Compound, Symmetry, System, Method, Remark, Result, lab value
low quartz (silica), -, -, PBE+D3(BJ), -, direction-averaged optical dielectric constant 2.464, electronic permittivity = 2.4 (α-quartz)
wurtzite indium nitride, "P6_3mc, no. 186", ε_biax = -1.5% in the (0001) plane, GFN1-xTB (tight binding), without LO-TO splitting, highest Γ-point phonon frequency 440 cm⁻¹, "InN (F-43m): highest zone-centre phonon = 457 cm⁻¹ (film, Raman scattering)"
WMoS4, -, "sheet, -1% biaxial strain in its plane", PBE0@PBE, -, calculated band gap 3.12 eV, -
Zn5MgSTe5, "P3m1, no. 156", -, rev-vdW-DF2, -, electron band mass 0.14 mₑ, -
TiZr2Hf3N6, "Cm, no. 8", [100] axis strained uniaxially by -1%, PBE, -, lattice constant a 13.82 Å; unit-cell parameter b 3.197 Å; length of lattice vector c 6.389 Å; volumetric mass density 10.25 g/cc; avg. NN distance rNN 2.214 Å; minimum distance from Ti to its nearest neighbors 2.199 Å, -
Zr3InN4, Pm-3m, -, PBE, -, incompressibility 210 GPa, -
Sn3N4, I-43d, -, PBE+D3, -, calculated smallest direct gap 0.357 eV, "Sn3N4 (γ, spinel, Fd-3m): band gap = 1.55 eV"
Nb2Pd3Se8, "Pbam, no. 55", -, TPSS, -, electron band mass 0.49 mₑ, -
RuZrBa2O6, "Fm-3m, no. 225", -, optB88-vdW, -, density of states within about 0.2 eV of the Fermi energy 0.277 states/eV per atom; spin polarisation of the electronic states near the Fermi level -92.44 %; largest on-site spin moment 1.334 μB, -
beta′-RuNb, -, -, PBE, without LO-TO splitting, highest Γ-point phonon frequency 146 cm⁻¹, -
Sn3HfO8, "P-42m, no. 111", -, PBEsol, -, electron band mass 0.23 mₑ, -
Pd2CoFe9, "P4/mmm, no. 123", -, MACE-MPA-0 (machine-learned potential), without LO-TO splitting, highest Γ-point phonon frequency 255 cm⁻¹, -
ordered Sc0.6In0.4N, "I4/mmm, no. 139", ε_biax = +0.5% in the (001) plane, PBE, -, calculated smallest direct gap 0.420 eV, -
MgCdSSe, Pmm2, -, PET-OMat-S (machine-learned potential), -, ΔEf -0.98 eV/atom, -
zinc germanium nitride, "P3m1, no. 156", -, LDA, doubtful: it includes the strain energy of another functional's geometry, relative total energy (Pna21 phase taken as zero) 197.5 meV per atom, -
ReW3S8, "P-6m2, no. 187", -, PBE+D3(BJ), -, net magnetic moment μ 0.04 Bohr magnetons per atom, -
Sn8CuAu, "C222, no. 21", ε_biax = -2.4% in the (100) plane, PBE, -, volume per atom 24.7 A^3/atom, -
tin ditelluride, "P-3m1, no. 164", cell parameters taken from PtTe2, SCAN, -, density of states within about 0.2 eV of the Fermi energy 0.379 states/eV per atom; mean Fermi velocity ⟨vF⟩ 12.26 10⁵ m/s, -
GaAlNSb, Pmm2, -, revPBE, -, calculated band gap 0.00 eV, -
magnesium metasilicate, "Cm, no. 8", ε_biax = -0.75% in the (100) plane, SevenNet-0 (machine-learned potential), doubtful: it relaxed to a cell whose proportions differ from the given one's by over 8%, volume per atom 10.5 A^3/atom, unstrained MgSiO3 (Pbca): volume = 10.40 Å³/atom (diffraction)
Co3Ni2Si10, C2/m, +6.75% shear strain between [100] and [010], LDA, -, avg. NN distance rNN 2.269 Å; minimum distance from Ni to its nearest neighbors 2.277 Å; maximum distance from Ni to its first-shell neighbors 2.328 Å, -
NbScBa2O6, "Pmm2, no. 25", "biaxially strained by +2.4% in the (010) plane, cell otherwise fixed", r2SCAN, -, harmonic average of the effective mass of holes over crystal directions 1.745 mₑ; strain energy 14.42 meV per atom; mean biaxial stress (tension positive) 6.783 GPa, -
AgIrMoNb, "Pmm2, no. 25", -, rSCAN, doubtful: it includes the strain energy of another functional's geometry, ΔEf 0.05 eV/atom, -
ReWS4, "P-6m2, no. 187", -, r2SCAN+D3(BJ), -, density of states within about 0.2 eV of the Fermi energy 0.579 states/eV per atom, -